Calculated properties

According to r²SCAN, Ga3PAsSb (space group P3m1) (-1.5% biaxial strain in the (0001) plane) (remark: doubtful: the gap is so narrow that the bands may be crossed or inverted) has a calculated smallest direct gap of 0.057 eV. At the PBE0@PBE level, α-Si3N4 shows a calculated smallest direct gap of 6.901 eV. Experimentally, it has an optical gap of 5.6 eV (powder, diffuse reflectance edge). At the GW (G0W0 from LDA) level, cubic perovskite CaHfO3 shows a calculated smallest direct gap of 5.958 eV. According to PBE, TeSnO4 (space group Cmmm, No. 65) (remark: doubtful: it includes the strain energy of another functional's geometry) has an energy of formation of -1.18 eV/atom. According to r²SCAN, GaAl2PAs2 (space group P3m1, No. 156) (+0.75% uniaxial strain along [0001]) has a mean electron mass of 0.34 m_e. At the rSCAN level, PC2N (space group P222_1, No. 17) shows a density of states within about 0.2 eV of the Fermi level of 0.047 states/eV per atom. According to PBE, ordered Sc0.75In0.25N (space group R-3m, No. 166) (+1.6% biaxial strain in the (0001) plane) has a lattice constant a of 3.291 Å, a lattice constant c of 31.21 Å, a density of 5.201 g/cm³, a mean distance to the nearest neighbour of 2.289 Å, a shortest distance from N to its first shell of neighbours of 2.268 Å and a longest distance from N to its first shell of neighbours of 2.349 Å. According to PBEsol, NiPt (space group R-3m, No. 166) has a density of states within about 0.2 eV of the Fermi level of 1.473 states/eV per atom, a mean Fermi velocity of 3.355 10⁵ m/s, a spin polarisation near the Fermi level of -64.04 %, a largest spin moment on one atom of 0.775 μB, a Drude plasma energy (mean over directions) of 7.056 eV and a Drude plasma energy (in the basal plane) of 7.486 eV. Measurements on Ni0.5Pt0.5 (alloy, Fm-3m) find an ordered moment of 0.28 μB (for Ni, magnetic diffuse neutron scattering). According to PBE, Ni6GaBi (space group Pmm2) (+4.5% biaxial strain in the (010) plane, other dimensions held) has an energy relative to the unstrained cell of 48.69 meV/atom and a mean in-plane stress, positive in tension of 12.32 GPa. At the PBEsol level, TiMn2 (space group P63/mmc) (+2.4% biaxial strain in the (0001) plane, other dimensions held) shows a net moment of 0.30 μB/atom. According to optB88-vdW, CdAg (space group Pm-3m, No. 221) (remark: without LO-TO splitting) has a top optical phonon of 118 cm-1. According to MACE-MPA-0 (machine-learned potential), ordered Ga0.75Al0.25As (space group Cm, No. 8) (+1% biaxial strain in the (001) plane) (remark: without LO-TO splitting) has a top optical phonon of 326 cm-1. At the PBEsol level, B2 FeRh (space group Pm-3m) (-4.5% biaxial strain in the (001) plane, other dimensions held) shows a mean distance to the nearest neighbour of 2.491 Å, a shortest distance from Rh to its first shell of neighbours of 2.491 Å and a longest distance from Rh to its first shell of neighbours of 2.491 Å. According to MACE-MPA-0 (machine-learned potential), IrCo2 (space group C2/c, No. 15) (remark: without LO-TO splitting) has a top optical phonon of 238 cm-1. At the PBEsol level, Pb2NbSnO6 (space group Pmm2, No. 25) shows a density of states within about 0.2 eV of the Fermi level of 0.260 states/eV per atom. According to LDA, BaMnCoAs2 (space group I-4m2, No. 119) has a net moment of 0.00 μB/atom. According to PBEsol, Fe2Co2PdNi3 (space group Pmm2, No. 25) (+2% biaxial strain in the (001) plane) has a volume of 11.4 Å³/atom. According to MACE-MPA-0+D3(BJ) (machine-learned potential), ordered Mg0.875Zn0.125O (space group P2/m, No. 10) (-3% biaxial strain in the (010) plane) has a volume of 9.0 Å³/atom. According to MS2, Cs2TlMnCl6 (space group Fm-3m, No. 225) has a density of states within about 0.2 eV of the Fermi level of 0.216 states/eV per atom, a spin polarisation near the Fermi level of 100 % and a largest spin moment on one atom of 3.815 μB. According to MACE-MPA-0 (machine-learned potential), Li5MoNAs2 (space group P4/mmm) has a bulk modulus of 61 GPa. According to optB88-vdW, a two-dimensional crystal of HfSn2S5Se (+0.75% biaxial strain in its plane) (remark: doubtful) has an electron affinity of 6.05 eV. At the LDA level, Zr2TiN3 (space group P-3m1, No. 164) shows a calculated band gap of 0.00 eV. According to PBEsol, ordered MgGe0.5Si0.5O3 (space group R3, No. 146) has a calculated smallest direct gap of 4.799 eV. According to r²SCAN, ScYN2 (space group P4/mmm, No. 123) (remark: without LO-TO splitting) has a top optical phonon of 530 cm-1.